| formula | symmetry | system | method | remark | result | measured |
|---|---|---|---|---|---|---|
| rhombohedral BeZn4S3Te2 | R3m | - | PET-OMat-S (machine-learned potential) | - | bulk elastic modulus 57 GPa | - |
| BeMgGe2As4 | I-42m | - | vdW-DF3-opt2 | doubtful: it includes the strain energy of another functional's geometry | formation energy from the elements -0.17 eV/atom | - |
| tetragonal ordered Sn0.5Ge0.5O2 | I-4m2 | - | PET-OMAD-S (machine-learned potential) | - | cell volume per atom 12.1 Å3/atom | - |
| cubic Ta3Ga | Pm-3n | - | rSCAN | - | density of states within about 0.2 eV of the Fermi energy 1.335 states/eV per atom | - |
| tetragonal ordered Hf1.5Zr0.5ZnIn | I4mm | - | DFT-PBEsol | - | density of states within about 0.4 eV of the Fermi energy 0.781 states/eV per atom; shear modulus (VRH average) 51.75 GPa; Hill Young's modulus EH 134.5 GPa; highest phonon frequency at q = 0 for the cell used in the calculation 204.6 1/cm; energy relative to the composition-weighted average of Zr2ZnIn and Hf2ZnIn in their P4/mmm forms -1.450 meV/atom; Poisson's ratio (Voigt–Reuss–Hill average) 0.299 | - |
| rhombohedral K2BaSnI6 | R3 | - | DFT-HSE06 | - | formation energy from the elements -1.47 eV/atom | - |
| tetragonal ordered GaP0.25As0.5Sb0.25 | P-4m2 | - | PET-OMAD-S (machine-learned potential) | - | bulk elastic modulus 62 GPa | - |
| Ga8PAs6Sb | R3m | on the lattice of Al8PAs6Sb | PBEsol0 | - | calculated energy band gap 0.98 eV | - |
| trigonal RuCoPbO6 | P312 | - | DFT-HSE06 | doubtful | bulk elastic modulus 196 GPa | - |
| trigonal Ba3SeTe2 | P-3m1 | - | DFT-r2SCAN | - | lattice constant a 4.889 Å; unit-cell parameter c 12.01 Å; density ρ 4.983 g/cm^3; average nearest-neighbor distance 3.439 Å | - |
| T′-phase La2CuO4 | - | - | PET-OMat-S (machine-learned potential) | - | lowest optical-branch frequency at the BZ center (negative for an imaginary mode) 114.1 1/cm | - |
| tetragonal AuFeI4 | I-4 | constrained to the AgFeI4 lattice | MACE-MPA-0 (machine-learned potential) | without LO-TO splitting | ω_max(Γ) 195 1/cm | - |
| tetragonal SrMgScPt2 | I-4m2 | constrained to the SrMgTiPt2 lattice | DFT (LDA) | - | density of states within about 0.2 eV of the Fermi energy 0.452 states/eV per atom | - |
| tetragonal GaAl5P6 | P-4m2 | under 4 GPa | M08-SO | - | calculated smallest direct gap 4.105 eV | - |
| Ca4AsSeSCl | I-4m2 | +1% uniaxial strain along [100] | DFT-PBEsol | - | cell volume per atom 24.5 Å3/atom | - |
| rhombohedral Zn3MoO6 | R3 | (0001)-plane biaxial strain: -2% | RS-DDH | - | calculated energy band gap 3.32 eV | - |
| cubic ordered Mg0.5Cd0.5Al2O4 | F-43m | - | MACE-MPA-0 (machine-learned potential) | - | formation energy from the elements -2.83 eV/atom | - |
| 6H-SiC | P63mc | -1% biaxial strain in the (10-10) plane | DFT-HSE06 | - | calculated smallest direct gap 4.122 eV | unstrained SiC (cubic, F-43m): smallest direct gap 6.0 eV (300 K) |
| cubic GaB3N4 | P-43m | - | mBEEF | - | calculated energy band gap 4.32 eV | - |
| CaCuSn | P4/nmm | - | r²SCAN+rVV10 | - | formation energy from the elements -0.48 eV/atom | - |
| Pt3Pb | Pm-3m | on the lattice of Pt3Al | HISS+SOC | - | density of states within about 0.2 eV of the Fermi energy 0.234 states/eV per atom; mean Fermi velocity ⟨vF⟩ 3.528 10⁵ m/s | - |
| Cs4Mg2Pb2As3P | Fmm2 | - | DFT (LDA) | - | cell volume per atom 32.1 Å3/atom | - |
| trigonal ordered TiMoS0.5Se3.5 | P3m1 | - | GFN1-xTB (tight binding) | doubtful: it relaxed to a cell whose proportions differ from the given one's by over 8% | cell volume per atom 19.5 Å3/atom | - |
| beta-Mo2N | - | - | PET-OMat-S (machine-learned potential) | without LO-TO splitting | ω_max(Γ) 502 1/cm | - |
| Ca4P2IBr | P2/m | - | DFT-PBEsol | - | bulk elastic modulus 37 GPa | - |
| hexagonal CaMgSi | P63mc | - | DFT-HSE06 | - | calculated energy band gap 0.00 eV | CaMgSi (Pnma): band gap 0.26 eV (photoemission) |
| tetragonal Ti4Fe | I4/m | (001)-plane biaxial strain: -0.8% | DFT-r2SCAN | - | density of states within about 0.2 eV of the Fermi energy 1.217 states/eV per atom; total energy per atom referenced to zero strain 1.637 meV/atom; mean biaxial stress (tension positive) -2.083 GPa | - |
| tetragonal Pd2PtAu | P4/mmm | - | DFT-r2SCAN | without LO-TO splitting | ω_max(Γ) 192 1/cm | - |
| monoclinic InTaO4 | - | (001)-plane biaxial strain: +1% | PET-OMat-S (machine-learned potential) | without LO-TO splitting | ω_max(Γ) 770 1/cm | unstrained InTaO4 (P2/c): highest zone-centre phonon 829 cm⁻¹ (powder, Raman scattering) |
| tetragonal AgCuAl2Se4 | I-42m | - | BEEF-vdW | - | bulk elastic modulus 55 GPa | - |
| monoclinic MgGeAs2O8 | C2/m | - | DFT-PBEsol | - | cell volume per atom 11.4 Å3/atom | - |
| δ-Pd2Al3 | P-3m1 | - | MEAM (force field) | - | lowest optical-branch frequency at the BZ center (negative for an imaginary mode) 90.45 1/cm | - |